Calculated properties

We ran r²SCAN on Pd5Se4 in P21/c and found that its energy of formation is -0.33 eV per atom.
When Hf7Mo9Si8(10-1) surface in #6 is calculated with r²SCAN, the surface energy is 2.46 J/m².
We ran r²SCAN on Nb6Si5 in Ccce and found that its calculated band gap is 0.00 eV.
When Ba5BiF21Mo4O8 in #1 is calculated with r²SCAN, the net moment is 0.00 μB per atom.
When B2Cd5O10Pb in #62 is calculated with r²SCAN, the energy of formation is -1.63 eV per atom.
We ran r2SCAN+rVV10 on TlGaF6 in R-3 and found that its hole mass in the lightest direction is 3.81 mₑ, its hole mass in the heaviest direction is 4.70 mₑ, its distance from the holes' edge to the other spin's is 0.00 eV and its holes' distance to the next band at their edge is 0.10 eV.
We ran the study of doping limits (r2SCAN, against HSE06's band edges) on AsNdOZn in #129 and found that its p-type doping limit above the valence-band top is -0.80 eV and its n-type doping limit below the conduction-band bottom is 0.54 eV.
When FeHfMn2SiTi in #36 is calculated with r²SCAN, the largest atomic moment is 2.53 μB, the magnetisation is 0.68 T and the size of the spin polarisation at Fermi level is 46 %.
When sulvanite-type Cu3TaTe4(110) surface is calculated with r²SCAN, the surface energy is 0.53 J/m².
When Ga2IrNi6Zn3 in #1 is calculated with r²SCAN, the shear modulus is 70 GPa and the Young's modulus is 187 GPa.
When Al2InTa in #139 is calculated with r²SCAN, the shear modulus is 86 GPa and the Young's modulus is 213 GPa.
When the (0001) surface of LiHf2ZrRu2Ir3Al2Si in P3m1 is calculated with r²SCAN (remark: may be polar), the surface energy is 1.41 J/m².
When Hf2In in #194 is calculated with r²SCAN, the volume is 21.6 Å³ per atom.
When Ca7Ti8TcO24 in Pm is calculated with r²SCAN, the calculated band gap is 0.85 eV.
When the (112) surface of CuV2O6 in C2/c is calculated with r²SCAN (remark: perhaps lowered by a distortion), the surface energy is 0.45 J/m².
We ran r²SCAN on the neutral O vacancy in K2Mo3O10 in #62 and found that its change of the net moment by a vacancy is 2 μB.
We ran the study of adsorption in HSE06+D4 (starting from r2SCAN's structures) on Sb2Sc3(001) surface in #129 and found that its adsorption energy of O by HSE06+D4 is -0.49 eV.
When AgSnYb in #187 is calculated with r²SCAN, the density is 9.30 g/cm³, the energy above competing phases is -54 meV/atom, the cohesive energy is 3.30 eV/atom and the states at Fermi level is 0.82 per eV per atom.
When Al2GeMgP4 in #82 is calculated with r²SCAN, the bulk modulus is 81 GPa.
We ran r2SCAN+rVV10 on BiCrO7Sc in #147 and found that its net moment is 0.00 μB per atom.
We ran r²SCAN on Ag3Au6Zn(20-1) surface in #11 and found that its surface energy is 1.01 J/m².
We ran r²SCAN on AlN32RuSi14 in #1 and found that its energy of formation is -0.50 eV per atom.
We ran r²SCAN on the (001) surface of Zn3Sn(CN2)4 in C2 (remark: perhaps lowered by a distortion) and found that its surface energy is 0.20 J/m².
When AuBe7Si in #164 is calculated with r²SCAN, the energy of formation is 0.12 eV per atom.
When LaPd2 in #189 is calculated with r²SCAN, the shear modulus is 19 GPa and the Young's modulus is 52 GPa.
When Hf2Sn in #139 is calculated with r²SCAN, the volume is 21.7 Å³ per atom.
We ran r²SCAN on stillwellite-type AsBBaO5 and found that its density is 4.56 g/cm³, its energy above competing phases is -17 meV/atom and its cohesive energy is 5.52 eV/atom.
We ran r²SCAN on tetragonal O3SrTi and found that its volume is 11.9 Å³ per atom. When it is measured, the volume is 11.84 Å³/atom (diffraction).
We ran RPBE on Co5Ir13Mn2(001) surface in #8 and found that its adsorption energy of N by RPBE is -0.32 eV, its adsorption energy of O by RPBE is 0.60 eV and its adsorption energy of N less that of O by RPBE is -0.92 eV.
We ran r2SCAN0 on ordered Al8Hf3Ge0.5Si0.5O20 in #25 and found that its volume is 10.5 Å³ per atom.
When Al8Mo2W in #12 is calculated with r²SCAN, the energy of formation is -0.31 eV per atom.
When CdS2(001) surface in #113 is calculated with r2SCAN+rVV10, the surface energy is 0.30 J/m².